Computed values

Within PBE, the (10-11) surface of mitrofanovite Pt$_{3}$Te$_{4}$ (slab thickness = 3.4 Å) is found to have an electronic DOS in a window of about ±0.2 eV centered on the Fermi energy of 0.288 states/eV per atom.

The (110) surface of WGeSi (I4mm) (13.8 Å film) was studied in PBEsol, where its electronic DOS in a window of about ±0.2 eV centered on the Fermi energy equals 0.550 states/eV per atom.

The (001) surface of GePd$_{2}$Si (P2$_{1}$, #4) (slab thickness = 16.1 Å) was studied in r2SCAN, where its electronic DOS in a window of about ±0.2 eV centered on the Fermi energy equals 0.323 states/eV per atom.

A slab cut parallel to the (110) plane of CdSr (thickness ≈ 11 Å, La substituted for the outermost Sr) was studied in PBEsol, where its electronic DOS in a window of about ±0.2 eV centered on the Fermi energy equals 0.858 states/eV per atom.

The (100) surface of TaNb (P21/m) (5.6 Å film) was studied in vdW-DF-C09, where its electronic DOS in a window of about ±0.2 eV centered on the Fermi energy equals 1.239 states/eV per atom.

Within r2SCAN, the (100) surface of Ge$_{3}$SiTi$_{2}$ (C2, #5) (slab thickness = 4.3 Å) is found to have an electronic DOS in a window of about ±0.2 eV centered on the Fermi energy of 0.670 states/eV per atom.

Within PBEsol, a slab cut parallel to the (111) plane of gold (thickness ≈ 12 Å, Ni substituted for the outermost Au) is found to have an electronic DOS in a window of about ±0.2 eV centered on the Fermi energy of 1.616 states/eV per atom, an electron spin polarization in an energy window around E$_{F}$ of -76.56 % and a maximum local spin moment of 0.648 μ_B.

Within PBE, the (110) surface of IrNi2Au (Pmmm) (8.7 Å film) is found to have an electronic DOS in a window of about ±0.2 eV centered on the Fermi energy of 1.475 states/eV per atom, an electron spin polarization in an energy window around E$_{F}$ of -22.56 % and a maximum local spin moment of 0.495 μ_B.

Within r²SCAN+rVV10, the (001) surface of Ti3Nb2N5 (Immm) (15.2 Å film) is found to have an electronic DOS in a window of about ±0.2 eV centered on the Fermi energy of 0.468 states/eV per atom.

Within r2SCAN, the (100) surface of η2-AlCu (C2/m, #12) (slab thickness = 15.9 Å) is found to have an electronic DOS in a window of about ±0.2 eV centered on the Fermi energy of 0.225 states/eV per atom.

IrSi$_{2}$Ti (P2$_{1}$/m, #11) was studied in PBEsol, where its electronic DOS in a window of about ±0.2 eV centered on the Fermi energy equals 0.535 states/eV per atom.

Within PW91, the (110) surface of InTl (Imma, #74) (slab thickness = 11.3 Å) (remark: doubtful) is found to have an electronic DOS in a window of about ±0.2 eV centered on the Fermi energy of 0.537 states/eV per atom.

Within r2SCAN, the (100) surface of Cu$_{2}$Si$_{2}$Th (P4/nmm, #129) (slab thickness = 4.1 Å) (remark: doubtful) is found to have an electronic DOS in a window of about ±0.2 eV centered on the Fermi energy of 0.577 states/eV per atom.

Within PBEsol, a (110) film of GaAlN2 (about 8 Å thick ({100} on the underlying cubic axes), with Y for the outermost Al) (remark: doubtful) is found to have an electronic DOS in a window of about ±0.2 eV centered on the Fermi energy of 0.066 states/eV per atom.

Within PW91, hexagonal vanadium disilicide is found to have an electronic DOS in a window of about ±0.2 eV centered on the Fermi energy of 0.587 states/eV per atom.

A slab cut parallel to the (010) plane of In$_{2}$Mg (thickness ≈ 9 Å, indexed as {001} in the underlying tetragonal cell, Al substituted for the outermost In) was studied in LDA, where its electronic DOS in a window of about ±0.2 eV centered on the Fermi energy equals 0.451 states/eV per atom.

The (100) surface of orthorhombic PdSn (slab thickness = 6.2 Å) was studied in PBE, where its electronic DOS in a window of about ±0.2 eV centered on the Fermi energy equals 0.548 states/eV per atom.

Within LDA, the (10-10) surface of FeNi (R-3m, #166) (slab thickness = 4.3 Å) is found to have an electronic DOS in a window of about ±0.2 eV centered on the Fermi energy of 1.139 states/eV per atom, an electron spin polarization in an energy window around E$_{F}$ of -70.18 % and a maximum local spin moment of 2.936 μ_B.

Within PBEsol, the (110) surface of B1 scandium nitride (slab thickness = 14.2 Å) is found to have an electronic DOS in a window of about ±0.2 eV centered on the Fermi energy of 0.056 states/eV per atom.

The (010) surface of Si$_{2}$TiZr (Pmc2$_{1}$, #26) (slab thickness = 10.3 Å) was studied in LDA, where its electronic DOS in a window of about ±0.2 eV centered on the Fermi energy equals 0.719 states/eV per atom.

Within PBE, the (010) surface of Al$_{5}$In (C2/m, #12) (slab thickness = 4.5 Å) (remark: doubtful) is found to have an electronic DOS in a window of about ±0.2 eV centered on the Fermi energy of 0.472 states/eV per atom.

RuCuAl2 (Cmme) was studied in PBE, where its electronic DOS in a window of about ±0.2 eV centered on the Fermi energy equals 0.480 states/eV per atom.

Within PBE, the (110) surface of Ru$_{2}$VY (P4/mmm, #123) (slab thickness = 4.4 Å) is found to have an electronic DOS in a window of about ±0.2 eV centered on the Fermi energy of 0.786 states/eV per atom.

Fe3CoB2 (Fmm2) was studied in r2SCAN, where its electronic DOS in a window of about ±0.2 eV centered on the Fermi energy equals 0.531 states/eV per atom, its electron spin polarization in an energy window around E$_{F}$ equals -57.97 % and its maximum local spin moment equals 2.497 μ_B.

Within r2SCAN, the (100) surface of AgCuIn$_{4}$ (I422, #97) (slab thickness = 10.2 Å) (remark: doubtful) is found to have an electronic DOS in a window of about ±0.2 eV centered on the Fermi energy of 0.446 states/eV per atom.

The (001) surface of Al (Fm-3m) (10.0 Å film) was studied in PBEsol (remark: doubtful), where its electronic DOS in a window of about ±0.2 eV centered on the Fermi energy equals 0.435 states/eV per atom.

Within PBEsol, the (10-10) surface of molybdenum phosphide (P6$_{3}$/mmc, #194) (slab thickness = 8.3 Å) is found to have an electronic DOS in a window of about ±0.2 eV centered on the Fermi energy of 0.677 states/eV per atom.

Within PBE, the (110) surface of Fe2CuNi (P4/mmm) (5.4 Å film) is found to have an electronic DOS in a window of about ±0.2 eV centered on the Fermi energy of 0.891 states/eV per atom, an electron spin polarization in an energy window around E$_{F}$ of -56.56 % and a maximum local spin moment of 2.923 μ_B.

The (110) surface of BrNb$_{4}$P (P4mm, #99) (slab thickness = 9.5 Å) was studied in PBE, where its electronic DOS in a window of about ±0.2 eV centered on the Fermi energy equals 0.721 states/eV per atom.

Within PBEsol, the (001) surface of ε-FeSi-type nickel monosilicide (slab thickness = 6.8 Å) is found to have an electronic DOS in a window of about ±0.2 eV centered on the Fermi energy of 0.389 states/eV per atom.

Experimentally, Fe2B (I4/mcm) has an ordered moment of 1.9 μB (tetragonal CuAl2-type, for Fe). Within PBEsol, CuAl2-type diiron boride is found to have an electronic DOS in a window of about ±0.2 eV centered on the Fermi energy of 0.775 states/eV per atom, an electron spin polarization in an energy window around E$_{F}$ of -16.66 % and a maximum local spin moment of 1.772 μ_B.

The (11-20) surface of CoCu (P-6m2, #187) (slab thickness = 4.9 Å) was studied in PBEsol, where its electronic DOS in a window of about ±0.2 eV centered on the Fermi energy equals 1.164 states/eV per atom, its electron spin polarization in an energy window around E$_{F}$ equals -63.14 % and its maximum local spin moment equals 1.818 μ_B.